DFT results

compound, space group, measured, theory, remark, result
Mn5B2P, I4/mcm, "saturation moment per atom 0.6675 μB (polycrystal, 5 K, SQUID magnetometry)", DFT-PBE, -, largest site-resolved magnetic moment 1.62 μ_B; magnetisation μ0M 1.21 T; modulus of the electron spin polarization P(EF) 26 %; energy advantage of parallel spin alignment over the best alternative arrangement 30 meV per magnetic atom
trivanadium pentoxide (V3O5), "Cc, no. 9", "V3O5 (P2/c): ordered moment 1.28 μB (for V, 1.5 K, neutron powder diffraction)", r2SCAN+U, -, largest site-resolved magnetic moment 1.44 μ_B; magnetisation μ0M 0.73 T; energy advantage of parallel spin alignment over the best alternative arrangement 15 meV per magnetic atom
LiEuYF6, "P312, no. 149", -, DFT-r2SCAN, the magnetic order is undecided, largest site-resolved magnetic moment 6.77 μ_B; magnetisation μ0M 0.59 T; energy advantage of parallel spin alignment over the best alternative arrangement 0.0 meV per magnetic atom
LuAuBe4, "F-43m, no. 216", -, DFT-r2SCAN, -, largest site-resolved magnetic moment 0.24 μ_B; magnetisation μ0M 0.22 T; modulus of the electron spin polarization P(EF) 8 %; energy advantage of parallel spin alignment over the best alternative arrangement 7 meV per magnetic atom